DFT results

K2HfSi3O9 in P63/m / HSE / volume 14.2 Å³/atom
Ti3W13 in R-3m / r²SCAN / volume 15.8 Å³/atom
La2PtCu3 in Imm2 / GGA-PBEsol / volume 20.3 Å³/atom
Sc3ZnN in Pm-3m / r²SCAN / volume 16.9 Å³/atom
SrDy3Mn4Si4 in P4mm / r²SCAN / volume 20.3 Å³/atom
6H-BaRuO3 in P63/mmc / r²SCAN / volume 13.4 Å³/atom; vs experiment: BaRuO3 (R-3m): volume = 13.78 Å³/atom (diffraction)
rock-salt TaC in Fm-3m / r²SCAN / volume 11.1 Å³/atom; vs experiment: volume = 11.04 Å³/atom (diffraction)
Y2RuGa4Si2 in I4/mmm / r²SCAN / volume 18.9 Å³/atom
Nb2CS2 in R-3m / optB86b-vdW / volume 15.9 Å³/atom; vs experiment: volume = 15.76 Å³/atom (diffraction)
SrCo2Ga3 in Cmcm / r²SCAN / volume 17.2 Å³/atom
C14 Ta2Ni3Si / r²SCAN / volume 12.8 Å³/atom
LiTaSiO5 in P21/c / r²SCAN / volume 11.9 Å³/atom; vs experiment: volume = 11.91 Å³/atom (diffraction)
Ba2AsCl in I41/amd / HSEsol / volume 35.2 Å³/atom
CdPo in F-43m / r²SCAN / volume 38.6 Å³/atom; vs experiment: volume = 37.01 Å³/atom (diffraction)
Cu8Be in I4/mmm / r²SCAN / volume 11.0 Å³/atom
Ag2GeS3 in Cmc21 / r2SCAN+rVV10 / volume 21.9 Å³/atom; vs experiment: volume = 22.06 Å³/atom (diffraction)
La5Te7 in C2/m / r2SCAN+rVV10 / volume 36.5 Å³/atom
Hf3Co8Ga in R3m / r²SCAN / volume 13.2 Å³/atom
BiIn3Te2 in P-3m1 / r2SCAN+rVV10 / volume 29.7 Å³/atom
La6TcCo in P21/m / r2SCAN+rVV10 / volume 29.8 Å³/atom
BaSiO3 in P21/c / r²SCAN / volume 15.4 Å³/atom
AgAlO2 in P63/mmc / r²SCAN / volume 11.0 Å³/atom; vs experiment: volume = 11.09 Å³/atom (diffraction)
ZrMn2 in P63/mmc / r²SCAN / volume 16.6 Å³/atom
Dy3Mg8 in R-3m / r²SCAN / volume 24.6 Å³/atom